Calculated properties

formula & space group & case & method & remark & result & experimental value \\
\hline
Ti2MnTe6 & - & As substituting for Te (next to 2 Mn and 1 Ti) in a sheet, 1 in 18 & r2SCAN+rVV10 & doubtful & near-EF spin polarization 32.89 %; total magnetization of the cell 9.549 μB & - \\
tetragonal AlCo₄Fe₃ & P4/mmm & cadmium-on-aluminum substitution, 1/4 substitution & r²SCAN & doubtful & near-EF spin polarization 7.29 % & - \\
monoclinic V₅S₈ (pentavanadium octasulfide) & C2/m & - & HSE06 & - & near-EF spin polarization 68.17 %; largest atomic spin magnetic moment 2.005 μB & ordered moment = 1.5 μB (for V, neutron diffraction) \\
CrMn2Ni & P4/mmm & - & PBEsol & doubtful: the average over energy may be far from the value at the Fermi level itself, and can even change the other way & near-EF spin polarization -25.23 % & - \\
6R-TaSe2 & R3m & Cr substituting for Ta (site 1 of 2), 1 in 8 & PBEsol & - & near-EF spin polarization -1.63 %; total magnetization of the cell 2.629 μB; largest atomic spin magnetic moment 3.068 μB & - \\
Fe2ZnAl & I-4m2 & (100) surface, 3.6 Å film & r2SCAN+rVV10 & doubtful & near-EF spin polarization -37.77 % & - \\
rhombohedral WRbCl₆ & R-3m & manganese-on-tungsten substitution, 1/4 substitution & HSE06 & - & near-EF spin polarization 99.69 %; total magnetization of the cell 5 μB; largest atomic spin magnetic moment 3.261 μB & - \\
Hf2Mn3Fe & R-3m & neutral Mn-on-Fe antisite, 24-atom cell & PBEsol & - & near-EF spin polarization 17.50 %; total magnetization of the cell 12.77 μB; largest atomic spin magnetic moment 1.515 μB & - \\
monoclinic Ni₂MgO₄ & C2/m & - & PBEsol & - & near-EF spin polarization 78.55 %; largest atomic spin magnetic moment 0.841 μB & - \\
rhombohedral CoInF₆ & R-3 & - & LDA+U & doubtful: the cell's symmetry or starting geometry may have kept it from a lower structure & near-EF spin polarization -99.83 % & - \\
tetragonal NiAl₂O₄ (nickel(II) aluminate) & I4₁/amd & titanium-on-nickel substitution, 1/4 substitution & PBEsol & doubtful & near-EF spin polarization -92.92 %; total magnetization of the cell 4 μB & - \\
tetragonal Al₄Cu₃Co & P4/mmm & (110)-oriented surface, 4.1 Å thin film & PBEsol & doubtful & near-EF spin polarization -27.49 % & - \\
Nb2Cu3Al & P63/mmc & (10-10) surface, 12.8 Å film & r2SCAN+D3(BJ) & doubtful & near-EF spin polarization -35.27 % & - \\
cubic GaZnMn₂ & Fm-3m & (110)-oriented surface, 8.3 Å thin film & HSE06 & doubtful & near-EF spin polarization -22.57 % & - \\
tetragonal Mn₄ZrCaSi₄ & P4/mmm & gallium-on-silicon substitution (site 2 of 2), 1/16 substitution & HSE06 & doubtful: the average over energy may be far from the value at the Fermi level itself, and can even change the other way & near-EF spin polarization -24.12 % & - \\
tetragonal MnBaPF & P4/nmm & neutral vacant fluorine site, 32-atom supercell & PBEsol & doubtful: the average over energy may be far from the value at the Fermi level itself, and can even change the other way & near-EF spin polarization -53.60 % & - \\
KNa2CrO4 & I-42m & - & r²SCAN & - & near-EF spin polarization 99.93 %; largest atomic spin magnetic moment 0.817 μB & - \\
tetragonal Cu₈Cr & I4/mmm & (001)-oriented surface, 5.4 Å thin film & HSE06 & - & near-EF spin polarization 10.95 %; largest atomic spin magnetic moment 4.098 μB & - \\
Fe2Ga2S5 & P63/mmc & sheet, 1 layer & rVV10 & not the ground state & near-EF spin polarization -58.68 %; largest atomic spin magnetic moment 2.986 μB & - \\
cubic AlZnCoRh & F-43m & (110)-oriented surface, 8.2 Å thin film & LDA & doubtful & near-EF spin polarization -45.90 % & - \\
monoclinic Al₄Cu₂Co & Cm & (010)-oriented surface, 4.1 Å thin film & HSE06 & doubtful & near-EF spin polarization 29.54 % & - \\
monoclinic AlMnTe₄ & P2/m & freestanding sheet, 2 layers thick & r2SCAN+rVV10 & - & near-EF spin polarization 6.12 %; largest atomic spin magnetic moment 3.485 μB & - \\
trigonal SnW₂NbS₈ & P3m1 & chromium-on-tungsten substitution (site 2 of 2), 1/6 substitution & r2SCAN+rVV10 & - & near-EF spin polarization -29.48 %; largest atomic spin magnetic moment 1.744 μB & - \\
rhombohedral Ti₄SrO₈ & R-3m & manganese-on-titanium substitution (site 1 of 2), 1/8 substitution & HSE06 & - & near-EF spin polarization 36.01 %; largest atomic spin magnetic moment 4.364 μB & - \\